Formula	Symmetry	Case	lab value	Theory	Remark	Result
tetragonal YAgSe2	P-42_1m	-	-	SevenNet-0 (machine-learned potential)	-	elastic constant C44 19.17 GPa; Poisson's ratio (Hill average) 0.316; longitudinal speed of sound in a polycrystal 3.634 km/s; transverse speed of sound in a polycrystal 1.884 km/s; elastic Debye temperature 214.0 K
tetragonal Mg2CuInS4	I-42m	-	-	r2SCAN meta-GGA	-	shear modulus (Hill average) 23.20 GPa; Young's modulus (Hill average) 62.31 GPa; elastic constant C11 83.24 GPa; elastic constant C12 58.50 GPa; elastic constant C13 56.88 GPa
Au3Ge	I4/mcm	at 9 GPa	-	HSE06 hybrid DFT	-	calculated band gap 0.00 eV
CS2	P42/mnm	+2.25% biaxial strain in the (001) plane, other dimensions held	-	rVV10	-	calculated band gap 2.73 eV
tetragonal Sc2VPO8	I-4m2	at 1.5 GPa	-	DFT (PBEsol)	-	hole mass (harmonic mean over directions) 4.970 m_e
In3HfRh8	P3m1	-	-	PET-MAD-S 1.6 (machine-learned potential)	-	formation energy -0.28 eV per atom
Na3P	Pm-3m	-	Na3P (Na3As type, P63/mmc): formation enthalpy = -32 kcal/mol, or -0.347 eV/atom	WC	-	formation energy -0.21 eV per atom
Ag7Ni	C2/m	-	-	HSE06 hybrid DFT	-	volume 16.8 Å³ per atom
monoclinic Sn2HgZnS4	Cm	-	-	DFT-LDA	-	hole mass (harmonic mean over directions) 0.664 m_e
TiTaIrRu5	Pmm2	-	-	HSE06 hybrid DFT	-	calculated band gap 0.00 eV
Mg2ScPd9	R-3m	-	-	DFT (PBEsol)	-	density of states within about 0.4 eV of the Fermi level 0.654 states/eV per atom
rhombohedral NiAu2AgIn2	R3m	-	-	PET-OMat-S (machine-learned potential)	-	lowest optical phonon at the zone centre (negative if imaginary) 40.41 cm⁻¹
tetragonal arsenic	P4_2/mnm	-	As (R-3m): volume = 21.30 Å³/atom (4 K, diffraction)	rev-vdW-DF2	-	volume 22.4 Å³ per atom
cubic NaPbCoH6	F-43m	-	-	SCAN	-	hole mass (harmonic mean over directions) 1.498 m_e
trigonal CaSbAsO6	P-31m	-	-	GW (G0W0 from r2SCAN)	-	calculated smallest direct gap 5.662 eV
hexagonal V2MoSe6	P-6m2	-	-	MS-B86bl	-	net magnetic moment 0.22 μB per atom
cubic CuScF4	P-43m	at 4 GPa	-	HSE06 hybrid DFT	-	calculated smallest direct gap 3.320 eV
monoclinic Pb3MoO6	C2/m	-	-	HSE06 hybrid DFT	-	calculated band gap 1.99 eV
trigonal plutonium(III) oxysulfide	P-3m1	ε_[0001] = +1.6%, uniaxial	Pu2O2S (A-type rare earth oxide, P-3m1): a = 3.927, c = 6.768 Å; unstrained Pu2O2S (P-3m1): density = 9.95 g/cm³ (X-ray)	DFT (PBEsol)	-	lattice constant a 3.795 Å; lattice constant c 6.646 Å; density 11.06 g/cm³; mean distance to the nearest neighbour 2.398 Å; shortest distance from S to its first shell of neighbours 2.853 Å; longest distance from S to its first shell of neighbours 2.853 Å
tetragonal Mn3Fe7Ni2Pd2	P4mm	-	-	DFT (PBEsol)	doubtful: the cells may be in different spin or electronic states, so their differences needn't come from the stated change	density 9.303 g/cm³; mean distance to the nearest neighbour 2.467 Å; lattice constant a 2.524 Å; lattice constant c 24.82 Å
triclinic C10H7P3	P-1	-	-	rVV10	-	hole mass (harmonic mean over directions) 1.859 m_e; shear modulus (Hill average) 3.62 GPa; Young's modulus (Hill average) 9.84 GPa; Poisson's ratio (Hill average) 0.360
C14H10	P21	at 2 GPa	-	HSE06+D3	-	calculated band gap 3.49 eV
monoclinic InAl5P5Sb	Cm	-	-	DFT (PBEsol)	-	formation energy -0.40 eV per atom
rhombohedral SrCa3Hf4Sb8	R-3m	at 6 GPa	-	r2SCAN meta-GGA	-	volume 26.2 Å³ per atom